1. PbSnSSe in R3m: DFT-r2SCAN unit-cell edge length a 4.240 Å, length of lattice vector c 41.59 Å, mass per unit volume 6.724 g/cc, avg. NN distance r_NN 2.971 Å, distance from sulfur to the closest atom in its first coordination shell 2.908 Å, distance from sulfur to the furthest atom in its first coordination sphere 3.017 Å
2. Ca2InSbO6 in C2/m: DFT-r2SCAN unit-cell edge length a 9.688 Å, unit-cell edge length b 5.649 Å, length of lattice vector c 5.622 Å, mass per unit volume 5.423 g/cc, avg. NN distance r_NN 2.064 Å, β (conventional cell) 124.8 degrees
3. double perovskite NaLa2TaO6: DFT-r2SCAN unit-cell edge length a 5.692 Å, unit-cell edge length b 5.974 Å, length of lattice vector c 9.884 Å, mass per unit volume 6.912 g/cc, avg. NN distance r_NN 2.101 Å, β (conventional cell) 124.3 degrees
4. Hf2Si in I4/mcm, +1.2% biaxial strain in the (001) plane: DFT-r2SCAN unit-cell edge length a 6.638 Å, length of lattice vector c 5.138 Å, mass per unit volume 11.30 g/cc, avg. NN distance r_NN 2.734 Å, distance from hafnium to the closest atom in its first coordination shell 2.816 Å, distance from hafnium to the furthest atom in its first coordination sphere 3.544 Å [expt.: unstrained Hf2Si (Al2Cu type, I4/mcm): a = 6.553, c = 5.186 Å; unstrained Hf2Si (tetragonal, I4/mcm): density = 11.7 g/cm³ (calculated from lattice constants)]
5. CaPb2SnTe4 in P4/mmm, +2.4% biaxial strain in the (001) plane: DFT-r2SCAN unit-cell edge length a 4.675 Å, length of lattice vector c 12.96 Å, mass per unit volume 6.355 g/cc, avg. NN distance r_NN 3.237 Å, distance from calcium to the closest atom in its first coordination shell 3.234 Å, distance from calcium to the furthest atom in its first coordination sphere 3.306 Å
6. Ag2CdSnSTe3 in Cm, -3% uniaxial strain along [010]: DFT-r2SCAN unit-cell edge length a 8.784 Å, unit-cell edge length b 8.701 Å, length of lattice vector c 7.796 Å, mass per unit volume 5.767 g/cc, avg. NN distance r_NN 2.613 Å, distance from sulfur to the closest atom in its first coordination shell 2.466 Å
7. CsBrF6 in R-3m: DFT-HSE06 unit-cell edge length a 5.899 Å, length of lattice vector c 16.12 Å, mass per unit volume 3.352 g/cc, avg. NN distance r_NN 2.049 Å, distance from cesium to the closest atom in its first coordination shell 3.364 Å, distance from cesium to the furthest atom in its first coordination sphere 3.364 Å
8. NiMoO3 in R-3, -2% biaxial strain in the (0001) plane: DFT-r2SCAN unit-cell edge length a 4.768 Å, length of lattice vector c 15.14 Å, mass per unit volume 6.772 g/cc, avg. NN distance r_NN 1.951 Å, distance from nickel to the closest atom in its first coordination shell 1.942 Å, distance from nickel to the furthest atom in its first coordination sphere 2.096 Å
9. TaMoRuPt in Pmmm: DFT-PBEsol unit-cell edge length a 3.889 Å, unit-cell edge length b 3.926 Å, length of lattice vector c 3.955 Å, mass per unit volume 15.76 g/cc, avg. NN distance r_NN 2.763 Å
10. ordered In0.5Ga0.5S in R3m: r2SCAN+D3(BJ) unit-cell edge length a 3.713 Å, length of lattice vector c 23.96 Å, mass per unit volume 4.332 g/cc, avg. NN distance r_NN 2.428 Å, distance from gallium to the closest atom in its first coordination shell 2.368 Å, distance from gallium to the furthest atom in its first coordination sphere 2.616 Å
11. IrAgCu3 in Cm: DFT-r2SCAN unit-cell edge length a 4.641 Å, unit-cell edge length b 2.680 Å, length of lattice vector c 10.83 Å, mass per unit volume 12.22 g/cc, avg. NN distance r_NN 2.584 Å, β (conventional cell) 98.22 degrees
12. Zn3Al in C2/m, +2% biaxial strain in the (010) plane: DFT-r2SCAN unit-cell edge length a 8.950 Å, length of lattice vector c 4.807 Å, avg. NN distance r_NN 2.688 Å, distance from zinc to the closest atom in its first coordination shell 2.685 Å
13. In2Te5(I): r2SCAN+D3(BJ) unit-cell edge length a 4.345 Å, unit-cell edge length b 16.64 Å, length of lattice vector c 13.65 Å, mass per unit volume 5.839 g/cc, avg. NN distance r_NN 2.793 Å, β (conventional cell) 91.31 degrees [expt.: a = 4.39, b = 16.39, c = 13.52 Å (on the paper's own axes)]
14. La3SbBiAs in C2/c, at 2 GPa: DFT-r2SCAN unit-cell edge length a 7.870 Å, unit-cell edge length b 13.59 Å, length of lattice vector c 7.819 Å, mass per unit volume 6.924 g/cc, avg. NN distance r_NN 3.146 Å, distance from bismuth to the closest atom in its first coordination shell 3.218 Å
15. BeHgZnS3 in Imm2, -1.5% biaxial strain in the (100) plane: DFT-r2SCAN unit-cell edge length a 3.786 Å, unit-cell edge length b 3.692 Å, length of lattice vector c 16.51 Å, mass per unit volume 5.342 g/cc, avg. NN distance r_NN 2.264 Å, distance from mercury to the closest atom in its first coordination shell 2.520 Å
16. Zr2InAl in P4/mmm: DFT-r2SCAN unit-cell edge length a 3.075 Å, length of lattice vector c 8.704 Å, mass per unit volume 6.543 g/cc, avg. NN distance r_NN 2.992 Å, average distance from Zr to its 12 nearest neighbors 3.077 Å